First-principles data

When Y6MoSb2 [P-62m, #189] (no spin) is calculated with r²SCAN, the density is 5.74 g/cm³, the cohesive energy is 4.55 eV/atom and the states at Fermi level is 0.532 per eV per atom.
We ran r²SCAN on KNaSr2Ti2Ta2N8 [Pm, #6] and found that its calculated band gap is 0.64 eV.
When La11AgAl6B60 [P4/mmm] is calculated with r²SCAN, the energy of formation is -0.58 eV per atom.
We ran the study of a defect (r²SCAN+rVV10, against HSE06's band edges, with one trapped carrier's self-interaction removed) on Sb on the Te site in β-Al2Te3 and found that its defect's formation energy in mid-gap, under the growth that favours it is 0.96 eV.
We ran r²SCAN on Sr2OF2 [P-3m1, #164] and found that its density is 4.60 g/cm³, its energy above competing phases is 53 meV/atom and its cohesive energy is 5.32 eV/atom.
We ran HSE06 on GeSi6N4 [P2_1, #4] and found that its calculated band gap is 2.07 eV.
When La3Sc2Sn3 [P6_3/mcm, #193] is calculated with r²SCAN+rVV10, the volume is 29.5 Å³ per atom.
We ran r²SCAN on Zr3N2 [R-3c, #167] and found that its net moment is 0.00 μB per atom.
When NiZr2Te4 [C2/m] is calculated with r²SCAN, the energy of formation is -0.82 eV per atom.
When MgRu16Zn2Al [C2/m, #12] (no spin) is calculated with r²SCAN, the volume is 13.8 Å³ per atom.
Experiment gives LiGaO2 (Pna21) an optical gap of 5.6 eV (at an unstated temperature, on a sample made by ion exchange). When LiGaO2 [Pnma] is calculated with DD-RSH-CAM with spin-orbit coupling, the calculated band gap is 7.16 eV.
When RbNaPbTiO4 [R3, #146] is calculated with r²SCAN, the energy of formation is -2.26 eV per atom.